Simulation summary

Cs2Mg2RhSb3O12 (P-4) by DFT (PBEsol) -> formation energy from the elements -1.75 eV/atom
Tl2Zr4N3 (R-3m) by DFT (r2SCAN) -> formation energy from the elements -1.32 eV/atom
CrB-type yttrium monosilicide by DFT (r2SCAN) -> average volume per atom 21.7 Å^3/atom
V2Al3C (P63/mmc) by r²SCAN+rVV10 -> shear modulus μ 49 GPa, tensile modulus 131 GPa
HfTiC2 (P4/mmm) by DFT (r2SCAN) -> theoretical density 9.11 g/cm3, energy above the convex hull of competing phases 66 meV per atom, cohesive energy per atom 7.54 eV/atom, DOS at the Fermi level 0.12 per eV per atom
K7LaIrTa7O24 (F222) by DFT (r2SCAN) -> magnetic moment 0.00 μB/atom
LiRh4In3Ga2 (Cmmm) by DFT (r2SCAN) -> shear modulus μ 61 GPa, tensile modulus 160 GPa
Na6TaSbS8 (P-4) by r²SCAN+rVV10 -> magnetic moment 0.00 μB/atom
Ni2Mn2Th5N9 (I4/mmm), (105) slab by r²SCAN+rVV10 -> surface energy σ 1.68 J/m²
CsTi15AlSn4Bi4 (P-6m2) by r²SCAN+rVV10 -> area-weighted mean surface energy from the Wulff construction 0.58 J/m², area fraction of the dominant facet family in the Wulff shape 71 %, flatness of the Wulff construction 4.42, elongation ratio of the Wulff shape 1
Ca3MoO6 (R-3c), element: Li by DFT (r2SCAN) -> mean binding energy of lithium atoms in the host's interstices 1.76 eV, mean lithium intercalation potential 1.76 V, volume expansion upon Li insertion -0.9 %, number of Li atoms inserted per formula unit 0.5, energy above the convex hull of competing phases when fully loaded with lithium 43 meV per atom
Pr12Ni5Tl (Immm), nitrogen interstitial by DFT (r2SCAN) (remark: in a cell of 18 atoms) -> interstitial nitrogen binding energy 2.87 eV, ΔV on adding one N atom -0.1 Å³
MgNi7Sn4O16 (R-3m) by hybrid DFT (HSE06) (remark: the magnetic order is undecided) -> magnetic moment 0.00 μB/atom
C11b tungsten silicide by DFT (r2SCAN) -> average volume per atom 13.4 Å^3/atom; vs observed: volume 13.48 Å³/atom (diffraction)
Tl2HoInS4 (R-3m) by hybrid DFT (HSE06) (remark: 4f levels left out) -> computed energy band gap 1.64 eV
L12 Mg3In (Pm-3m) by DFT (r2SCAN) -> bulk modulus 45 GPa
Nd2Ni2In (I41/amd), (112) surface, no spin by DFT (r2SCAN) -> work function φ 3.40 eV
PdZrO4 (Cmmm) by hybrid DFT (HSE06) -> computed energy band gap 1.79 eV
Li6Be2O5 (P-1) by DFT (r2SCAN) -> average volume per atom 8.5 Å^3/atom
CuZnSc2GaO6 (P2/m) by DFT (r2SCAN) -> bulk modulus 168 GPa
Ga36AsN35 (Pm) by hybrid DFT (HSE06) -> computed energy band gap 0.00 eV
iron(III) arsenate (FeAsO4) (Pnma) by r²SCAN+U -> theoretical density 4.33 g/cm3, energy above the convex hull of competing phases 19 meV per atom; vs observed: FeAsO4 (monoclinic, P21/c): density 4.32 g/cm³ (single crystal, specific gravity)
Nb7VN12 (Pm), neutral nitrogen vacancy, in the nitrogen-rich limit by DFT (r2SCAN) -> E_form 0.39 eV
Al4Sb3As (P-43m) by r²SCAN+rVV10 -> shear modulus μ 35 GPa, tensile modulus 87 GPa
Li47TcO23N (Pm) by PBE0 -> computed energy band gap 3.36 eV
NiFeZr8Ru7Te8 (F-43m), (110) surface by HSE06, as a correction to r²SCAN+rVV10 (remark: a learned potential puts a cut that couldn't be used 0.15 J/m² lower) -> HSE06 ionisation potential (IP) for the lowest-energy facet 3.84 eV, E_vac − E_C (HSE06) 2.80 eV
ThTaC2 (Pnma) by DFT (PBEsol) -> formation energy from the elements -0.52 eV/atom
Zr4N5 (I4/m), (310) slab by DFT (r2SCAN) -> work function φ 2.67 eV
CsNb4O10 (Cm) by DFT (r2SCAN) -> bulk modulus 34 GPa
HgZn6Ga2S9Cl2 (Imm2) by r²SCAN+rVV10 -> average volume per atom 21.3 Å^3/atom
HfTi8Si15O48 (P1) by r²SCANh -> theoretical density 3.43 g/cm3, energy above the convex hull of competing phases 53 meV per atom
Sr3CuAsTe2 (P63/mmc) by r²SCAN+rVV10 -> theoretical density 5.20 g/cm3, energy above the convex hull of competing phases 52 meV per atom, cohesive energy per atom 4.10 eV/atom